Formula, Symmetry, System, Theory, Remark, Result, experiment
rhombohedral Al6Si5, "R-3c, #167", -, DFT (LDA), doubtful: it includes the strain energy of another functional's geometry, formation energy per atom 0.11 eV atom⁻¹, -
AlB2-type ZrB2, "P6/mmm, #191", -, SCAN, -, mean atomic volume 10.2 Å3/atom, volume = 10.18 Å³/atom (diffraction)
rhombohedral Mg2AsH, "R-3m, #166", -, vdW-DF, -, elastic modulus C33 79.89 GPa; elastic modulus C44 13.80 GPa; ν (Hill average) 0.268; polycrystalline longitudinal sound velocity 5.619 km s⁻¹; polycrystalline shear wave velocity 3.164 km s⁻¹; θ_D^el 367.4 K, -
cubic ordered Mg0.75Zn0.25Se, "P-43m, #215", at a pressure of 10 GPa, DFT (r2SCAN), -, lattice parameter a 5.608 Å; mass density 4.277 g/cc; average nearest-neighbour interatomic distance 2.400 Å; average distance from the Mg site to its 4 nearest neighbors 2.448 Å, -
Be2HgSSe2, Cmc21, -, PBE0, -, incompressibility 74 GPa, -
monoclinic ordered Zr0.5Ti0.5NbN, "Pm, #6", -, PET-OMat-S (machine-learned potential), without LO-TO splitting, highest optical phonon frequency at Γ 572 1/cm, -
monoclinic ordered Zn0.75Cd0.25S0.25Te0.75, "Cm, #8", -, PBEsol+D3, -, effective mass of electrons 0.10 m₀, -
orthorhombic ordered TiPtSn0.75Si0.25, "Amm2, #38", -, DD-RSH-CAM, -, calculated bandgap energy 1.03 eV, -